Calculated properties

## TiGeSi(110) surface (No. 22), 4.2 Å film
GGA-PBEsol results
work function: 3.86 eV

## In4GaAlP6 (Cm)
GGA-PBE results
energy of formation: -0.31 eV per atom

## WNbS$_{4}$ (No. 8), sheet, 1 layer
r2SCAN+D3(BJ) results
cleavage energy: 0.48 J/m²

## InS, sheet
HSE06@PBE results
ionization potential: 6.93 eV

## ZnSe (P4/nmm), sheet, 1 layer
PBE+D3(BJ) results
electron affinity: 3.57 eV
experimental value: ZnSe (cubic, F-43m): electron affinity = 4.09 eV

## ZnCuTi$_{2}$Si$_{4}$ (No. 115)
GGA-PBE results
density of states within about 0.4 eV of the Fermi level: 0.242 states/eV per atom

## monoclinic InSe (No. 12), sheet, 2 layers
PBE+D3(BJ) results
electron affinity: 3.96 eV
experimental value: InSe (layered, R3m): electron affinity = 4.45 eV (few layers)

## ordered Cd$_{0.5}$Zn$_{0.5}$PS$_{3}$ (No. 5), sheet, 2 layers
DFT-LDA results
ionization potential: 6.30 eV

## ordered GaAs$_{0.5}$Sb$_{0.5}$(11-20) surface (No. 156), 4.2 Å film
r2SCAN meta-GGA results
ionization potential: 5.50 eV

## HfZrCN (R3m), neutral N-on-C antisite, under +2% of biaxial strain in the (0001) plane, 28-atom cell
GGA-PBE results
mean outward shift of the defect site's first shell of neighbours: 0.017 Å
largest shift of a host atom: 0.019 Å

## GaInLi$_{3}$(11-20) surface (No. 160), 6.9 Å film
PET-OMat-S (machine-learned potential) results
surface energy: 0.64 J/m²

## VAlC$_{2}$(10-10) surface (No. 186), 14.3 Å film
DFT-LDA results
remark: doubtful
work function: 5.41 eV